Computed values

Ti3VC4 (R-3m) by DFT-r2SCAN -> shear modulus μ 208 GPa, elastic modulus 499 GPa
orthorhombic Zr₆CuSn₂ (Cmcm) by r²SCAN+rVV10 -> shear modulus μ 49 GPa, elastic modulus 128 GPa
Tl2Ge2O7 (P41212) by DFT-r2SCAN -> shear modulus μ 41 GPa, elastic modulus 111 GPa
rhombohedral Ba₇SrPb₄Ti₄O₂₄ (R3̄m) by DFT-r2SCAN -> shear modulus μ 90 GPa, elastic modulus 225 GPa
PrPt4Ga (P-6m2) by DFT-r2SCAN -> shear modulus μ 39 GPa, elastic modulus 110 GPa
ThCr2Si2-type YIr₂Si₂ by DFT-r2SCAN -> shear modulus μ 115 GPa, elastic modulus 287 GPa
monoclinic LaYScAlO₆ (P2₁) by DFT-r2SCAN -> shear modulus μ 100 GPa, elastic modulus 254 GPa
chrysoberyl (BeAl₂O₄) by DFT-r2SCAN -> shear modulus μ 163 GPa, elastic modulus 398 GPa [experiment: shear modulus 160 GPa (chrysoberyl, single crystal, 298 K, isotropic average), Young's modulus 470 GPa (chrysoberyl, single crystal, approximate value)]
orthorhombic ScTi₁₄Re₅OsB₁₈ (Amm2) by DFT-r2SCAN -> shear modulus μ 185 GPa, elastic modulus 447 GPa
C16 Zr2Ni (I4/mcm) by DFT-r2SCAN -> shear modulus μ 18 GPa, elastic modulus 52 GPa [experiment: Zr2Ni (I4/mcm): Young's modulus 76.82 GPa (polycrystal, film, nanoindentation)]
Th3GeO4 (R-3m) by DFT-r2SCAN -> shear modulus μ 78 GPa, elastic modulus 199 GPa
rhombohedral Hf₂V₂C₃ (R3̄m) by DFT-r2SCAN -> shear modulus μ 107 GPa, elastic modulus 277 GPa